DFT results

When Re2AlB2 in Cmmm is calculated with r2SCAN, the electronic DOS in a window of about ±0.2 eV centered on the Fermi energy is 0.278 states/eV per atom.
We ran PBEsol on Ba₃O₂S in #139 and found that its average volume per atom is 25.5 Å³ per atom.
We ran LDA on hcp nickel and found that its average volume per atom is 10.1 Å³ per atom. As measured, Ni (Fm-3m) has a volume of 10.94 Å³/atom (293 K, diffraction).
When B1 rubidium bromide is calculated with r2SCAN (remark: without LO-TO splitting), the highest optical phonon frequency at Γ is 88 cm^-1. When RbBr (Fm-3m) is measured, the highest zone-centre phonon is 88 cm⁻¹ (film, far-infrared transmission).